Task: estimate the a learned potential, which relaxed it where DFT didn't result for GeRuO4 [#109].
Answer: relaxed volume (MLIP only) 9.76 Å³ per atom, formation energy ΔEf predicted by a machine-learned interatomic potential (MLIP) for its own relaxed structure -1.501 eV atom⁻¹ and ΔE_hull from MLFF-only structural relaxation 42 meV atom⁻¹

Task: estimate the r2SCAN result for KLiSn2 [#15] (spin polarization neglected).
Answer: computed E_gap 0.6 eV

Task: estimate the PBEsol, at 300 K with vibrations result for BaIn2O4 [#11].
Answer: PBEsol volume at room temperature including vibrational effects 16.42 Å³ per atom
When BaIn2O4 (P21/c) is measured, the volume is 14.68 Å³/atom (diffraction).

Q: What does PBE give for Na6BiSb [#166]?
A: The formation enthalpy is -0.4 eV atom⁻¹.

Q: What does r²SCAN+U+rVV10 give for beta-sodium ferrite?
A: The computed E_gap is 3.6 eV.

Q: What does r²SCAN+U give for Cs7Mn2F11 [I4/mmm]?
A: The volume per atom is 22 Å³ per atom.

Task: estimate the r2SCAN result for LaRu3Si2 [#191].
Answer: mass per unit volume 8.25 g/cm^3, decomposition energy (negative if stable) 93 meV atom⁻¹ and total DOS at the Fermi energy 0.26 per eV per atom

Q: What does r2SCAN give for NiPtHg4 [#123]?
A: The modulus of elasticity in shear is 29 GPa and the modulus of elasticity in tension is 79 GPa.

Q: What does the RPA on formation and cohesion (on PBE's orbitals) give for NaTlO2 [#166]?
A: The formation energy E_f at the RPA level is -1.23 eV atom⁻¹ and the RPA atomization energy per atom is 3.22 eV atom⁻¹.

Task: estimate the r²SCAN+rVV10 result for Cs2OsO4Br2 [P1].
Answer: net magnetization 0.0 μB/atom

Task: estimate the HSE06 result for Lu3SeI7 [#156].
Answer: computed Eg^dir 3.41 eV

Q: What does PBE give for ThO2 [P4/nmm]?
A: The volume per atom is 14 Å³ per atom.
Experiment gives ThO2 (Fm-3m) a volume of 14.63 Å³/atom (diffraction).